With r2SCAN, we obtain for trigonal Mg2SrO3 [P-3m1, #164] a K_0 of 131 GPa.
With PET-OMat-S (machine-learned potential), we obtain for monoclinic Ga3Al2Bi5 [C2, #5] a K_0 of 36 GPa.
With PET-OMat-S (machine-learned potential), we obtain for tetragonal Fe7CoN2 [I4/mmm, #139] a K_0 of 142 GPa.
Calculations on trigonal TaSnSSe3 [P3m1, #156] with HSE06+D3(BJ) yield a K_0 of 49 GPa.
With PBEsol, we obtain for Zr6ScGa2P3 [C2/m] a K_0 of 102 GPa.
With PET-OMat-S (machine-learned potential), we obtain for HfTiNbSn [P4mm] a K_0 of 118 GPa.
With PBEsol, we obtain for cubic La6Al2O [Fm-3m, #225] a K_0 of 42 GPa.
Calculations on rhombohedral InGa2Te2 [R3m, #160] with r2SCAN yield a K_0 of 37 GPa.
With MACE-MPA-0+D3(BJ) (machine-learned potential), we obtain for NaAgGa2S2Te2 [C2] a K_0 of 35 GPa.
With PET-OMat-S (machine-learned potential), we obtain for hexagonal CaPd3Au2 [P6/mmm, #191] a K_0 of 106 GPa.
With PBEsol, we obtain for rhombohedral ZnSnAsSb [R3m, #160] a K_0 of 49 GPa.
Calculations on Zr3InN [Pm-3m] with PBEsol yield a K_0 of 151 GPa.
As measured, ZnSe (F-43m) has a bulk modulus of 62.4 GPa. With AFQMC, we obtain for ZnSe a K_0 of 63 GPa.
Calculations on Sn7Ge [Cm] with PET-MAD-S 1.6 (machine-learned potential) yield a K_0 of 42 GPa.
With SG4, we obtain for cubic ZnLa3O [Pm-3m, #221] a K_0 of 69 GPa.
Calculations on tetragonal Ba2SeH2 [I4/mmm, #139] with PET-OMAD-S (machine-learned potential) yield a K_0 of 36 GPa.